[PBEsol] bromellite (BeO), uniaxial strain ε = +1.5% along [0001]: static dielectric constant = 7.2 [lab value: unstrained BeO (P63mc): static permittivity 6.8 (ceramic, at 1 MHz)]
[PBEsol] ordered Ge2.5Si0.5N4 in No. 166: bulk modulus = 245 GPa
[PBE] willemite-II Si3N4: calculated band gap = 4.22 eV [lab value: Si3N4 (amorphous): band gap 5.0 eV (stoichiometric)]
[PET-OMat-S+D3(BJ) (machine-learned potential)] In2GaAlN4 in No. 7, (001) in-plane biaxial strain of +0.8%: energy relative to the unstrained cell = 1.849 meV/atom, mean in-plane stress, positive in tension = 2.731 GPa
[PBEsol] CsRbPb2I6 in P4/mmm: volume = 48.9 Å³ per atom
[PBE+D3(BJ)] WMoS4 in P-6m2, +1% biaxial strain in the (0001) plane: static dielectric constant = 12.4
[LDA] Ga2NP in Cm (remark: doubtful: it includes the strain energy of another functional's geometry): formation energy = -0.38 eV per atom
[PET-OMat-S (machine-learned potential)] La2BiAlO6 in No. 87: volume = 13.9 Å³ per atom
[r2SCAN] ZrSiO4 in F-43m, at 1.5 GPa: calculated band gap = 5.47 eV [lab value: ZrSiO4 (body-centred tetragonal, I41/amd) at ambient pressure: band gap 6.5 eV (approximate)]
[PBE] CrTiCN in No. 47, [010], [001] shear strain component = +3%: density of states within about 0.4 eV of the Fermi level = 0.212 states/eV per atom, largest spin moment on one atom = 2.242 μB, energy relative to the unstrained cell = 4.812 meV/atom, shear stress = 5.442 GPa
[PBE] WC-type NbN, (0001) in-plane biaxial strain of -0.5%: lattice constant a = 2.945 Å, lattice constant c = 2.886 Å, density = 8.191 g/cm³, mean distance to the nearest neighbour = 2.230 Å, shortest distance from Nb to its first shell of neighbours = 2.230 Å, longest distance from Nb to its first shell of neighbours = 2.230 Å [lab value: unstrained NbN (WC type, P-6m2): a = 2.95, c = 2.772 Å (N-deficient, NbN0.80-NbN0.90); unstrained NbN (cubic, Fm-3m): density 8.47 g/cm³ (298 K)]
[PBE] Ni15Al4Sn in No. 123: formation energy = -0.38 eV per atom
[rigid-ion Morse (force field)] cubic SrTiO3, +2% axial strain along [110] at fixed cross-section (remark: without LO-TO splitting): highest zone-center phonon frequency = 679 cm⁻¹ [lab value: unstrained SrTiO3 (cubic perovskite, Pm-3m): highest zone-centre phonon 546 cm⁻¹ (earlier experimental reports)]
[WC] ScInN2 in P4/mmm, +1.5% uniaxial strain along [001], other dimensions held: mean electron effective mass = 0.11 electron masses
[SevenNet-l3i5 (machine-learned potential)] Ag3Au3Sn2 in No. 160 (remark: without LO-TO splitting): highest zone-center phonon frequency = 112 cm⁻¹
[PBE] Ga2AlP2As in No. 156: elastic constant C33 = 150.8 GPa, elastic constant C44 = 40.88 GPa, hole mass (harmonic mean over directions) = 0.182 m_e
[PBE] Zn4Sn2SiGeN8 in P1, -1% biaxial strain in the (001) plane: longest distance from Zn to its first shell of neighbours = 2.127 Å, strain normal to the (001) plane = 0.758 %
[PBEsol] Al2NP in P3m1, +2.4% biaxial strain in the (10-10) plane: lowest optical phonon at the zone centre (negative if imaginary) = 144.4 cm⁻¹
[AM05] Tl3SbI6 in No. 225, at a pressure of 6 GPa: volume = 38.0 Å³ per atom
[MACE-MPA-0 (machine-learned potential)] FePtNi6 in No. 225 (remark: without LO-TO splitting): highest zone-center phonon frequency = 279 cm⁻¹
[LDA] InB5N6 in No. 189 (remark: doubtful): hole mass (harmonic mean over directions) = 0.744 m_e
[LDA] SnGe2O6 in C2, +1% biaxial strain in the (010) plane (remark: doubtful: it relaxed to a cell whose proportions differ from the given one's by over 8%): hole mass (harmonic mean over directions) = 2.829 m_e, energy relative to the unstrained cell = 0.671 meV/atom, mean in-plane stress, positive in tension = 0.823 GPa
[MACE-MPA-0 (machine-learned potential)] ScNiO3 in No. 99 (remark: doubtful: it relaxed to a cell whose proportions differ from the given one's by over 8%): lowest optical phonon at the zone centre (negative if imaginary) = -128.7 cm⁻¹
[r2SCAN] zinc-blende GaP in No. 216: calculated band gap = 1.86 eV [lab value: band gap 2.25 eV (p-type)]